| Compound | Space group | Functional | Result | measured |
|---|---|---|---|---|
| LiSn(CN2)N | P3m1 | a calculation of effective masses (r2SCAN on HSE06's structure, without spin-orbit coupling) | lowest hole effective mass in any crystal direction 2.87 mₑ; largest principal effective mass of holes 41.58 mₑ; splitting between the top two valence bands at the VBM 0.00 eV; minimum vertical separation between the two lowest conduction bands near the CBM (r2SCAN) 5.00 eV; smallest separation ΔE_min to the next band for near-edge hole states 0.00 eV | - |
| Yb3SbN | Pm-3m | HSE | theoretical E_gap 0.00 eV | - |
| KAgRe2O8 | I-4 | r2SCAN+rVV10 | crystal density 6.07 g/cm^3; energy above the lowest-energy combination of other phases 13 meV per atom; crystal binding energy relative to isolated atoms 5.30 eV atom⁻¹ | - |
| TaCoSi | Pnma | r2SCAN+rVV10 | hyperbolic bandwidth 0.00 eV; chroma C* 2; L* 77; color coordinate a* 0.00; b* 2; lowest of the three principal plasma energies 1.19 eV | - |
| Ba2HgWO6 | R-3 | r²SCAN | formation energy from the elements -2.40 eV atom⁻¹ | - |
| NaTaO3 | R3m | r2SCAN+rVV10 | mean atomic volume 12.2 Å3/atom | NaTaO3 (Pnma): volume 12.54 Å³/atom (diffraction) |
| Na3Au | Fm-3m | r²SCAN | crystal density 4.63 g/cm^3; energy above the lowest-energy combination of other phases 40 meV per atom; crystal binding energy relative to isolated atoms 1.84 eV atom⁻¹; Fermi-level density of states 0.26 per eV per atom | - |
| SrAuSi | P-6m2 | isotropic Eliashberg theory in PBEsol | superconducting transition temperature from isotropic Eliashberg theory 0.8 K | - |
| Na4BaSbP | R3m | r²SCAN | mean atomic volume 28.5 Å3/atom | - |
| Ti3ReC4 | R-3m | r²SCAN | crystal density 7.79 g/cm^3; crystal binding energy relative to isolated atoms 7.12 eV atom⁻¹; Fermi-level density of states 0.38 per eV per atom | - |
| CoCuBe2 | I4/mmm | r2SCAN with the coupling to phonons | electronic specific heat coefficient γ calculated with r2SCAN 5.29 mJ/(mol K²) | - |
| Pd6SbTe2 | I4mm | r²SCAN | flat-surface solar absorptance 38 %; −ε′/ε″ (800 nm) 0.37; optical reflectivity at a wavelength of 800 nm 64 %; T_vis (daylight, 10 nm thick film) 33 %; difference in reflectivity between polarization directions at a wavelength of 800 nm 4 points; second-largest principal plasma energy ħω_p as a fraction of the largest 1 | - |